{"formula": "V2O5", "sg": "Cc", "xc": "DD-RSH-CAM", "calculated band gap [eV]": 4.16, "experiment": "V2O5 (layered bulk V2O5, Pmmn): optical gap = 2.35 eV (optical measurement from earlier literature)"}